Computed values

hafnium trisulfide (HfS3) in P2_1/m, No. 11 by HSE06 with spin-orbit coupling → calculated energy gap 1.97 eV [expt.: band gap 2.45 eV (monoclinic P2_1/m, single crystal, UV-VIS absorption)]
LiMg2Pt3Sb3 in Imm2, No. 44 by r²SCAN → calculated energy gap 0.00 eV
Sb2(NH3)O3 in P31m, No. 157 by HSE06 → calculated energy gap 3.84 eV
Ba3HfO5 in P4/mmm, No. 123 by HSE06 → calculated energy gap 4.07 eV